{"compound": "L12 AgPt3", "system": "uniaxial strain ε = +1% along [110]", "method": "optB88-vdW", "lowest optical phonon at the zone centre (negative if imaginary) [cm⁻¹]": 113.0}
{"compound": "GeSbTe3", "space_group": "R3m", "system": "under uniaxial strain of -2.4% in the [1-100] direction, other dimensions fixed", "method": "rVV10", "remark": "without LO-TO splitting", "highest zone-center phonon frequency [cm⁻¹]": 175}
{"compound": "AlInN4Sc2", "space_group": "R-3m", "system": "+0.75% (0001) biaxial strain", "method": "PET-OMAD-S (machine-learned potential)", "energy relative to the unstrained cell [meV/atom]": 1.720, "mean in-plane stress, positive in tension [GPa]": 3.356}
{"compound": "Ag2SnCl6", "space_group": "R-3", "method": "PBEsol", "elastic constant C33 [GPa]": 3.16, "elastic constant C44 [GPa]": 0.98, "Poisson's ratio (Hill average)": 0.297}
{"compound": "Sc3Sn", "space_group": "P63/mmc", "method": "vdW-DF3-opt1", "volume [Å³ per atom]": 21.9}
{"compound": "Al2Ge", "space_group": "P6_3/mmc", "method": "HSE06+D3(BJ)", "density of states within about 0.2 eV of the Fermi level [states/eV per atom]": 0.137}
{"compound": "CuGaNi2", "space_group": "P4/mmm", "method": "PBEsol", "volume [Å³ per atom]": 11.2}
{"compound": "NiRhY", "space_group": "Imma", "method": "PBEsol", "resistivity at 300 K [μΩ cm]": 27.3}
{"compound": "N3Ti2Y", "space_group": "I4/mmm", "method": "LDA (VWN)", "density of states within about 0.2 eV of the Fermi level [states/eV per atom]": 0.419}
{"compound": "β-tin Ge", "space_group": "I4_1/amd", "method": "vdW-DF3-opt2", "volume [Å³ per atom]": 19.0, "measured": "Ge (Fd-3m): volume 22.64 Å³/atom (298 K, diffraction)"}
{"compound": "AlAs2Ga4P3", "space_group": "R3m", "system": "+3% (10-10) biaxial strain", "method": "MACE-MPA-0+D3(BJ) (machine-learned potential)", "volume [Å³ per atom]": 22.0}
{"compound": "Mg2Zn3S2Te3", "space_group": "R3m", "method": "PBEsol", "lowest optical phonon at the zone centre (negative if imaginary) [cm⁻¹]": 25.73}
{"compound": "AlCu", "space_group": "P6/mmm", "system": "-1.2% uniaxial strain along [1-100]", "method": "SevenNet-0 (machine-learned potential)", "remark": "without LO-TO splitting", "highest zone-center phonon frequency [cm⁻¹]": 349}
{"compound": "HfNbSe8Zr2", "space_group": "C2/m", "system": "+2% (100) biaxial strain", "method": "HSE06", "density of states within about 0.4 eV of the Fermi level [states/eV per atom]": 0.307}
{"compound": "C2Hf4SnZn", "space_group": "P-6m2", "method": "r2SCAN", "volume [Å³ per atom]": 16.8}
{"compound": "AlCV2 MAX phase", "space_group": "P6_3/mmc", "system": "-0.5% (11-20) biaxial strain", "method": "PBEsol", "calculated band gap [eV]": 0.00, "measured": "unstrained AlCV2 (MAX phase, P63/mmc): band gap 0 eV (a metal, no gap)"}
{"compound": "Co2FeGa", "space_group": "P4/mmm", "method": "HSE06", "density of states within about 0.2 eV of the Fermi level [states/eV per atom]": 0.302, "spin polarisation near the Fermi level [%]": -25.84, "shear modulus (Hill average) [GPa]": 91.75, "Young's modulus (Hill average) [GPa]": 219.3, "elastic constant C11 [GPa]": 269.8, "elastic constant C12 [GPa]": 14.22}
{"compound": "AgIrNbPt", "space_group": "Pmmm", "method": "PBEsol", "lowest optical phonon at the zone centre (negative if imaginary) [cm⁻¹]": 99.47}
{"compound": "D019 Ir3W", "method": "PBEsol", "volume [Å³ per atom]": 14.3, "measured": "volume 14.35 Å³/atom (diffraction)"}
{"compound": "Al2Ga3N2P3", "space_group": "R3m", "method": "r2SCAN", "density [g/cm³]": 3.885, "mean distance to the nearest neighbour [Å]": 2.118, "lattice constant a [Å]": 3.574, "lattice constant c [Å]": 44.52, "mean distance from the N site to its 4 nearest neighbours [Å]": 2.086}
{"compound": "Al2INaS3", "space_group": "Cm", "system": "-0.75% (001) biaxial strain", "method": "r2SCAN", "volume [Å³ per atom]": 26.3}
{"compound": "GeO8Si2Sn", "space_group": "Cmmm", "method": "PET-OMAD-S (machine-learned potential)", "shear modulus (Hill average) [GPa]": 142.9, "Young's modulus (Hill average) [GPa]": 359.1, "Poisson's ratio (Hill average)": 0.256, "longitudinal speed of sound in a polycrystal [km/s]": 8.820, "transverse speed of sound in a polycrystal [km/s]": 5.050, "elastic Debye temperature [K]": 795.1}
{"compound": "SnPb2CGe2", "space_group": "I-4m2", "method": "HSE06", "remark": "without LO-TO splitting", "highest zone-center phonon frequency [cm⁻¹]": 434}
{"compound": "Ag2GeMgS2Se2", "space_group": "Fmm2", "method": "r2SCAN", "mean electron effective mass [electron masses]": 0.17}